First-principles data

PBEsol run on ZrTiZn10 (C2/m) finished: volume = 14.8 Å³/atom
SevenNet-0 (machine-learned potential) run on ZrVN2 (Pmma) finished: volume = 10.7 Å³/atom
PBEsol run on BaCrF6 (R-3m), -1% biaxial strain in the (0001) plane finished: volume = 13.5 Å³/atom; vs experimental value: unstrained BaCrF6 (R-3m): volume 13.83 Å³/atom (diffraction)
HSE06 run on HfPd2Au (I4/mmm) finished: volume = 16.5 Å³/atom